Simulation summary

rhombohedral IGZO (space group R3m), Zr<sub>Ga</sub> defect, sublattice concentration 1/4 | DFT (r2SCAN) | calculated largest eigenvalue gap in the neighborhood of the Fermi level 1.822 eV | calculated E<sub>LUMO</sub> − E<sub>HOMO</sub> 0.000 eV; vs measured: undoped InGaZnO4 (R-3m): band gap 3.5 eV (single crystal)
orthorhombic SiS2 (space group Ibam) | DD-PBE0 | calculated largest eigenvalue gap in the neighborhood of the Fermi level 4.432 eV | calculated E<sub>LUMO</sub> − E<sub>HOMO</sub> 4.432 eV
triclinic Pb<sub>3</sub>SSe<sub>2</sub> (space group P-1) | TPSSh | calculated largest eigenvalue gap in the neighborhood of the Fermi level 0.806 eV | calculated E<sub>LUMO</sub> − E<sub>HOMO</sub> 0.806 eV
åkermanite-type Ba<sub>2</sub>CoGe<sub>2</sub>O<sub>7</sub> | hybrid DFT (HSE06) | calculated largest eigenvalue gap in the neighborhood of the Fermi level 3.515 eV | calculated E<sub>LUMO</sub> − E<sub>HOMO</sub> 3.515 eV | maximum site-projected spin moment 2.614 Bohr magnetons; vs measured: ordered moment 2.7 μB (melilite type, orthorhombic Cmm2 description, single crystal, for Co, 4 K, spherical neutron polarimetry)
Cs2Se2O5 (space group P1) | hybrid DFT (HSE06) | calculated largest eigenvalue gap in the neighborhood of the Fermi level 5.149 eV | calculated E<sub>LUMO</sub> − E<sub>HOMO</sub> 5.149 eV
monoclinic ordered Mg<sub>0.5</sub>Cd<sub>0.5</sub>S<sub>0.5</sub>Se<sub>0.5</sub> (space group Cm), O<sub>i</sub><sup>×</sup> defect, supercell of 36 atoms | hybrid DFT (HSE06) | calculated largest eigenvalue gap in the neighborhood of the Fermi level 2.635 eV | calculated E<sub>LUMO</sub> − E<sub>HOMO</sub> 2.635 eV
rhombohedral HgZn<sub>5</sub>Te<sub>6</sub> (space group R3), Ga<sub>Zn</sub> defect (site 1 of 3), sublattice concentration 1/10 | hybrid DFT (HSE06) | calculated largest eigenvalue gap in the neighborhood of the Fermi level 1.230 eV | calculated E<sub>LUMO</sub> − E<sub>HOMO</sub> 0.000 eV
chalcopyrite magnesium silicon phosphide (space group I-42d) | hybrid DFT (HSE06) | calculated largest eigenvalue gap in the neighborhood of the Fermi level 2.005 eV | calculated E<sub>LUMO</sub> − E<sub>HOMO</sub> 2.005 eV; vs measured: band gap 2.03 eV (chalcopyrite, 298 K, pseudodirect, E perpendicular to c, photoconductivity)
MgCN2 (space group R-3m), Zr substituting for Mg, 1 in 16 | HSE06+SOC | calculated largest eigenvalue gap in the neighborhood of the Fermi level 3.448 eV | calculated E<sub>LUMO</sub> − E<sub>HOMO</sub> 1.475 eV | net μ<sub>spin</sub> per cell 1.996 Bohr magnetons | maximum site-projected spin moment 1.124 Bohr magnetons | maximum absolute local orbital moment 0.045 Bohr magnetons
alpha-TeVO<sub>4</sub>, In<sub>V</sub> defect, sublattice concentration 1/8 | r²SCANh | calculated largest eigenvalue gap in the neighborhood of the Fermi level 2.097 eV | calculated E<sub>LUMO</sub> − E<sub>HOMO</sub> 2.097 eV | net μ<sub>spin</sub> per cell 6 Bohr magnetons | maximum site-projected spin moment 0.818 Bohr magnetons
orthorhombic MnBiS<sub>2</sub>Cl (space group Pnma) | DFT (PBEsol) (remark: not the ground state) | calculated largest eigenvalue gap in the neighborhood of the Fermi level 0.406 eV | calculated E<sub>LUMO</sub> − E<sub>HOMO</sub> 0.406 eV
cadmoselite (cadmium selenide), Ti<sub>Cd</sub> defect, with 5.56% titanium | DD-RSH-CAM (remark: doubtful) | calculated largest eigenvalue gap in the neighborhood of the Fermi level 1.047 eV | calculated E<sub>LUMO</sub> − E<sub>HOMO</sub> 1.047 eV | net μ<sub>spin</sub> per cell 2 Bohr magnetons; vs measured: undoped CdSe (P63mc): band gap 1.7 eV (bulk)
triclinic HfSn<sub>3</sub>Se<sub>8</sub> (space group P-1), S<sub>Se</sub> defect (site 1 of 4), sublattice concentration 1/16 | HSE06+D3(BJ) | calculated largest eigenvalue gap in the neighborhood of the Fermi level 0.309 eV | calculated E<sub>LUMO</sub> − E<sub>HOMO</sub> 0.309 eV
cubic LiZrRhSn (space group F-43m), Ni<sub>Rh</sub> defect, sublattice concentration 1/8 | hybrid DFT (HSE06) | calculated largest eigenvalue gap in the neighborhood of the Fermi level 1.299 eV | calculated E<sub>LUMO</sub> − E<sub>HOMO</sub> 0.000 eV | net μ<sub>spin</sub> per cell 1 Bohr magnetons | maximum site-projected spin moment 0.179 Bohr magnetons
Pb6SeTe5 (space group Pmmm), neutral Pb vacancy (site 1 of 4), 24-atom cell | r²SCAN+rVV10 | calculated largest eigenvalue gap in the neighborhood of the Fermi level 1.104 eV | calculated E<sub>LUMO</sub> − E<sub>HOMO</sub> 0.000 eV
half-Heusler LuPtSb (space group F-43m), Co<sub>Pt</sub> defect, sublattice concentration 1/8 | hybrid DFT (HSE06) | calculated largest eigenvalue gap in the neighborhood of the Fermi level 0.577 eV | calculated E<sub>LUMO</sub> − E<sub>HOMO</sub> 0.000 eV
monoclinic magnesium heptaboride (space group C2/m), Pb<sub>B</sub> defect (site 2 of 5), sublattice concentration 1/56 | DFT (PBEsol) (remark: doubtful: the cell isn't fully relaxed) | calculated largest eigenvalue gap in the neighborhood of the Fermi level 1.039 eV | calculated E<sub>LUMO</sub> − E<sub>HOMO</sub> 0.000 eV; vs measured: undoped MgB7 (Imma): band gap 1.9 eV (single crystal, UV-vis spectroscopy)
alpha-PbO2-type SnO2 (space group Pbcn), P substituting for Sn, 1 in 8 | WC | calculated largest eigenvalue gap in the neighborhood of the Fermi level 0.298 eV | calculated E<sub>LUMO</sub> − E<sub>HOMO</sub> 0.000 eV; vs measured: SnO2 (Pbcn): band gap 3.74 eV (film, optical transmission)
tetragonal phosphonium bromide (space group P4/nmm), V<sub>H</sub><sup>×</sup> defect, supercell of 48 atoms | PBEsol0 | calculated largest eigenvalue gap in the neighborhood of the Fermi level 3.000 eV | calculated E<sub>LUMO</sub> − E<sub>HOMO</sub> 2.465 eV | net μ<sub>spin</sub> per cell 1 Bohr magnetons | maximum site-projected spin moment 0.220 Bohr magnetons
monoclinic iron(II) pyrophosphate (space group C2/m), V<sub>O</sub><sup>×</sup> defect (site 1 of 3), supercell of 33 atoms | mBEEF | calculated largest eigenvalue gap in the neighborhood of the Fermi level 0.982 eV | calculated E<sub>LUMO</sub> − E<sub>HOMO</sub> 0.767 eV
tetragonal Ba<sub>2</sub>CdH<sub>6</sub> (space group I4/mmm), V<sub>H</sub><sup>×</sup> defect (12-fold site), supercell of 45 atoms | AM05 | calculated largest eigenvalue gap in the neighborhood of the Fermi level 1.173 eV | calculated E<sub>LUMO</sub> − E<sub>HOMO</sub> 0.000 eV
trigonal ordered Cd<sub>0.875</sub>Hg<sub>0.125</sub>S<sub>0.75</sub>Te<sub>0.25</sub> (space group P3m1) | hybrid DFT (HSE06) | calculated largest eigenvalue gap in the neighborhood of the Fermi level 0.225 eV | calculated E<sub>LUMO</sub> − E<sub>HOMO</sub> 0.225 eV
trigonal InSiTe<sub>3</sub> (space group P-31m), Mo<sub>In</sub> defect, sublattice concentration 1/6 | hybrid DFT (HSE06) | calculated largest eigenvalue gap in the neighborhood of the Fermi level 0.846 eV | calculated E<sub>LUMO</sub> − E<sub>HOMO</sub> 0.846 eV | net μ<sub>spin</sub> per cell 3 Bohr magnetons | maximum site-projected spin moment 2.487 Bohr magnetons
rhombohedral Al<sub>6</sub>C<sub>3</sub>N<sub>2</sub> (space group R-3m) | hybrid DFT (HSE06) | calculated largest eigenvalue gap in the neighborhood of the Fermi level 0.433 eV | calculated E<sub>LUMO</sub> − E<sub>HOMO</sub> 0.433 eV